DFT results

trigonal WNbSe₄ (P3̄m1, trigonal), molybdenum-for-tungsten substitution, 1 in 6 by PBE+D3(BJ) (remark: doubtful) → c lattice constant 25.34 Å
rhombohedral KNbO3 (R3m), Cl substituting for O, 16.7% Cl by DFT-PBE → c lattice constant 7.271 Å, mean nearest-neighbor distance dNN of the dopant site 2.569 Å, relative change in volume per atom 9.099 %
trigonal LaYO₃ (lanthanum yttriate) (P3m1, trigonal), zirconium-for-yttrium substitution, 25% Zr by DFT-PBEsol → c lattice constant 6.011 Å, average distance from the dopant site to its 4 nearest neighbors 2.058 Å, relative change in volume per atom -0.430 %
Ta2SSe3 (P3m1), As substituting for Se (site 3 of 3), 1 in 12 by r2SCAN+D3(BJ) (remark: doubtful) → c lattice constant 12.49 Å
monoclinic ZnHg₃Cd₂Se₆ (Cm, monoclinic), chlorine-for-selenium substitution (next to 2 Hg and 2 Zn), 16.7% Cl by DFT-r2SCAN (remark: doubtful) → c lattice constant 7.144 Å
trigonal SnZrTe₄ (P3̄m1, trigonal), aluminum-for-tin substitution, 1 in 4 by r2SCAN+D3(BJ) (remark: doubtful) → c lattice constant 13.52 Å
CoPtO₂ delafossite by DFT-PBEsol (remark: doubtful) → c lattice constant 17.73 Å; vs experimental value: a = 2.823, c = 17.808 Å (delafossite, hexagonal setting, powder XRD)
ThCr2Si2-type Rh₂BaAs₂, platinum-for-rhodium substitution, 25% Pt by DFT-r2SCAN (remark: doubtful) → c lattice constant 12.97 Å
tetragonal lead(II) titanate (P4mm, tetragonal), hafnium-for-titanium substitution, 1 in 6 by DFT-PBEsol (remark: doubtful) → c lattice constant 4.154 Å
hexagonal ordered GaTe₀.₅Se₀.₅ (P6̄m2, hexagonal), bismuth-for-tellurium substitution, 1 in 8 by PBE+D3(BJ) (remark: doubtful) → c lattice constant 16.51 Å
Cs2S3 (Cmc21), As substituting for S (7-fold site), 16.7% As by DFT-PBEsol (remark: doubtful) → c lattice constant 8.020 Å
orthorhombic CuAuO (Cmme, orthorhombic), mercury-for-gold substitution, 1 in 8 by DFT (LDA) → c lattice constant 4.317 Å, average distance from the dopant site to its 2 nearest neighbors 2.482 Å
Cs2CdS2O6 (R-3m) by DFT-PBEsol (remark: doubtful) → c lattice constant 20.89 Å
trigonal WTaN₂ (P3m1, trigonal), molybdenum-for-tungsten substitution, 25% Mo by DFT (LDA) (remark: doubtful) → c lattice constant 6.083 Å
tetragonal ordered Ge₀.₂₅Si₀.₇₅O₂ (P4̄, tetragonal), gallium-for-silicon substitution (site 1 of 2), 1 in 6 by DFT-PBEsol → c lattice constant 7.640 Å, average distance from the dopant site to its 4 nearest neighbors 1.826 Å, relative change in volume per atom 2.325 %
Si2CGe (P63mc), Ga substituting for Si (3-fold site), 6.25% Ga by DFT-PBEsol (remark: doubtful) → c lattice constant 11.94 Å, relative change in volume per atom 1.230 %